Computed values

Compound	Space group	Case	Method	Remark	Heat of formation [eV per atom]	experiment
B4Co4Y	No. 137	-	PBE	-	-0.51	-
NiSiW	No. 38	-	PBE	-	-0.25	-
C4PbSi3	No. 38	ordered variant in Imm2	PBE+D3(BJ)	doubtful: it includes the strain energy of another functional's geometry	0.35	-
Li2MgPb	No. 194	-	r2SCAN	-	-0.29	-
LiO2V	No. 160	-	PBE	doubtful	-2.18	-
ordered HgS0.25Se0.75	No. 156	-	r2SCAN	doubtful	-0.22	-
PtTe2	No. 164	-	vdW-DF-cx	doubtful: it includes the strain energy of another functional's geometry	-0.25	formation enthalpy -0.28 eV/atom (powder, 298.15 K, calorimetry)
CNVZr	No. 160	-	rev-vdW-DF2	doubtful: it includes the strain energy of another functional's geometry	-1.13	-